First-principles data

wurtzite BP; r2SCAN meta-GGA; maximum longitudinal piezoelectric modulus e 0.33 C m⁻²; max. longitudinal piezo coefficient d 0.7 pC/N; largest shear piezoelectric modulus d 0.9 pC/N; unsigned hydrostatic piezo coefficient d_h 0.1 pC/N; max. longitudinal piezo voltage constant g 8.9 mV m/N; largest electromechanical coupling k_t² 0.3 %
CrSiTe₃ (No. 148), at a temperature of 300 K; r2SCAN+rVV10; lattice contribution to the thermal conductivity parallel to a 16 W/m·K; lattice thermal conductivity κ_l in the b direction 16 W/m·K; c-axis phonon thermal conductivity k_ph 1.5 W/m·K; vs lab value: thermal conductivity 1 W/(m K) (single crystal, in the basal plane, 300 K, steady state), thermal conductivity 1.15 W/(m K) (polycrystal, 95% dense, 295 K, laser flash)
LaCuMgTe₃ (No. 11); r2SCAN+rVV10 and r2SCAN; centre of the most intense infrared absorption band 169 cm-1; IR intensity of the most intense mode 434 km/mol; total IR intensity 1755 km/mol; maximum polar LO phonon wavenumber 244 cm-1
PbSO3 (P21/m), electrons; HSE06 + SOC; peak τ-scaled power factor σS²/τ at 300 K under the constraint abs(S) ≥ 100 μV K⁻¹ 11 ×10¹⁰ W/(m K² s)